Experiment gives CdCl2 (R-3m) a band gap of 6.4 eV (single crystal, near-normal-incidence reflectance) and a density of 4.05 g/cm³ (298 K).
Q: What does HSEsol give for cadmium chloride in P-3m1, No. 164?
A: The theoretical smallest direct gap is 5.11 eV and the density is 3.83 g/cc.

Experimentally, BaGa2GeS6 (trigonal, R3) has a band gap of 3.26 eV.
Task: estimate the HSE06 result for BGGS in P1, No. 1.
Answer: theoretical smallest direct gap 3.92 eV

In experiments on Ag2In2GeSe6 (Cc), the band gap is 1.62 eV (100 K, optical absorption edge).
Q: What does r2SCAN+rVV10 give for Ag2In2GeSe6 in Cc, No. 9?
A: The theoretical smallest direct gap is 0.77 eV.

Task: estimate the r2SCAN+U result for K2Co(SeO3)2 in R-3m, No. 166.
Answer: theoretical smallest direct gap 3.75 eV

Q: What does PBE give for low-temperature orthorhombic sodium cyanide in Pmmn, No. 59?
A: The theoretical smallest direct gap is 5.26 eV.

Q: What does HSE06 give for K2MnO2 in Ibam, No. 72?
A: The theoretical smallest direct gap is 2.57 eV and the density is 3.13 g/cc.

Q: What does HSE06 give for K2MnTe2 in Ibam?
A: The theoretical smallest direct gap is 3.33 eV.

Q: What does r2SCANh give for Li4Br3Cl in R-3m, No. 166?
A: The theoretical smallest direct gap is 6.52 eV, the density is 3.21 g/cc and the energy relative to competing phases is 13 meV/atom.